Computed values

orthorhombic HfSi₂O₆ in C222, no. 21, at 4 GPa by HSE06@PBE -> computed smallest direct gap 6.978 eV
orthorhombic MnFeCo₂Ni₄ in Pmm2, no. 25 by MEAM (force field) -> lowest optical phonon frequency at Γ (imaginary shown as negative) 137.6 1/cm
monoclinic SiGe in Pm, no. 6, +2% biaxial strain in the (001) plane by DFT-PBE -> V/N 23 Å3/atom
rhombohedral InSbSeTe₂ in R3m, no. 160, +1.5% uniaxial strain along [1-100], other dimensions held by PET-OMat-S+D3(BJ) (machine-learned potential) -> ΔE vs. the undeformed cell 1.270 meV per atom, longitudinal stress in uniaxial tension (+) or compression (−) 0.949 GPa
TaNb3Bi4 in Pmm2, at 1.5 GPa by MS2 -> V/N 22 Å3/atom
orthorhombic CO₂ in Ima2, no. 46 by PET-OMAD-S (machine-learned potential) -> V/N 9 Å3/atom [lab value: CO2 (Pa-3): volume 14.82 Å³/atom (150 K, diffraction)]
diamond-cubic Ge in Fd3̄m, no. 227 by DFT-PBEsol -> density of electronic states g(E) within roughly 0.2 eV on either side of the Fermi level 0.018 states/eV per atom, polycrystalline shear modulus in the Voigt-Reuss-Hill approximation 48.07 GPa, polycrystalline Young's modulus (Hill) 116.6 GPa, C11 114.7 GPa, C12 43.96 GPa, C44 59.01 GPa [lab value: shear modulus 52 GPa (300 K), Young's modulus 137.1 GPa (diamond, single crystal, in the (111) plane), C11 126 GPa (diamond structure, 298 K), C12 48.3 GPa (single crystal, 298 K), C44 66.66 GPa (single crystal, 298 K)]
tetragonal HfBrCl in P4/nmm, no. 129 by DFT-PBE -> E_f -0.6 eV/atom
hexagonal InTe in P6₃/mmc, no. 194 by MACE-MPA-0+D3(BJ) (machine-learned potential) -> V/N 35 Å3/atom [lab value: InTe (Fm-3m): volume 29.22 Å³/atom (diffraction)]
tetragonal TiNiAl₂ in I4/mmm, no. 139 by DFT-r2SCAN (remark: doubtful) -> E_f -0.4 eV/atom
SnGeSe4 in P-3m1, +1.5% shear strain between [0001] and [1-100] by r2SCAN+rVV10 -> density of electronic states g(E) within roughly 0.4 eV on either side of the Fermi level 0.198 states/eV per atom
tetragonal GaAlP₂ in P4̄m2, no. 115, -1.5% uniaxial strain along [100] by GFN1-xTB (tight binding) -> ΔE vs. the undeformed cell 1.607 meV per atom, longitudinal stress in uniaxial tension (+) or compression (−) -1.593 GPa
tetragonal CsRbGe₂Br₆ in P4/mmm, no. 123 by PBE+D3(BJ) -> computed smallest direct gap 0.730 eV
orthorhombic InAlAs₂ in Pmn2₁, no. 31 by DFT-PBE -> conduction-band effective mass 0.04 m0
tetragonal CdSbGaS₄ in I4̄, no. 82 by PET-OMAD-S (machine-learned potential) (remark: without LO-TO splitting) -> highest phonon wavenumber at q = 0 (without LO–TO splitting) 324 1/cm
orthorhombic MnNbS₄ in Amm2, no. 38 by DFT (LDA) -> density of electronic states g(E) within roughly 0.4 eV on either side of the Fermi level 0.575 states/eV per atom, maximum local spin moment 2.067 μB
orthorhombic HfTiO₄ in Pnc2, no. 30, +2.4% biaxial strain in the (001) plane by RPBE -> V/N 12 Å3/atom
monoclinic SnSiGe₂ in Cm, no. 8, -3% biaxial strain in the (100) plane, other dimensions held by DFT-PBE (remark: doubtful: so small a gap may close between the k-points) -> computed bandgap 0.1 eV
HfNbTi2O8 in Cmm2 by DFT-r2SCAN -> magnetic moment per atom 0.1 μ_B/atom
rhombohedral FePt₂Ni₄ in R3̄m, no. 166, -0.8% biaxial strain in the (0001) plane by DFT-PBE -> density of electronic states g(E) within roughly 0.2 eV on either side of the Fermi level 1.347 states/eV per atom, spin polarization ratio near the Fermi energy -71.67 %, maximum local spin moment 2.887 μB, ΔE vs. the undeformed cell 2.084 meV per atom, average in-plane stress (σ_xx + σ_yy)/2 (tensile > 0) -3.452 GPa
Rb2VPAs in Immm by WC -> magnetic moment per atom 0.4 μ_B/atom
Cs2Cu3VF12 in C2/m by PBE+U -> E_f -2.5 eV/atom
cubic CaMgRb₂F₆ in Fm3̄m, no. 225, +1% uniaxial strain along [001], other dimensions held by DFT-PBE -> ΔE vs. the undeformed cell 0.276 meV per atom, longitudinal stress in uniaxial tension (+) or compression (−) 0.987 GPa
monoclinic Re₂N₃F₃ in C2, no. 5 by r2SCAN+rVV10 (remark: doubtful: it includes the strain energy of another functional's geometry) -> E_f -1.0 eV/atom